2H-Ge
functional: GFN1-xTB (tight binding)
remark: without LO-TO splitting
highest Γ-point phonon frequency: 231 cm⁻¹
measured: highest zone-centre phonon 299 cm⁻¹ (4-layer polytype, powder, Raman)

Sr2ZrTiO6 in P4mm
functional: DFT-PBEsol
formation enthalpy: -3.50 eV atom⁻¹

Ba<sub>2</sub>TiRuO<sub>6</sub> in P4/mmm, #123, -1.5% biaxial strain parallel to (001), zero out-of-plane strain
functional: WC
remark: doubtful
magnetic moment: 0.00 μB per atom

Ca<sub>3</sub>Co<sub>2</sub>TiO<sub>8</sub> in P2<sub>1</sub>, #4
functional: DFT-r2SCAN
magnetic moment: 0.00 μB per atom

H<sub>2</sub>ZnSO<sub>5</sub> in P-1, #2, -2.4% (100) biaxial strain
functional: DFT-PBEsol
electron band mass: 0.48 m_0

AlSe, nanosheet
functional: HSE06@PBE
VBM depth below vacuum: 5.52 eV

InGa<sub>2</sub>P<sub>3</sub> in I-4m2, #119
functional: GW (G0W0@PBE)
theoretical E<sub>g</sub>^dir: 1.910 eV

Ag<sub>2</sub>NiSn in Pmm2, #25
functional: DFT-PBEsol
volumetric mass density: 10.10 g cm⁻³
⟨d<sub>NN</sub>⟩: 2.760 Å
a-axis length: 4.542 Å
cell parameter along the b axis: 5.911 Å
unit cell dimension c: 4.816 Å
average of the 12 shortest interatomic distances from the Ni site: 2.834 Å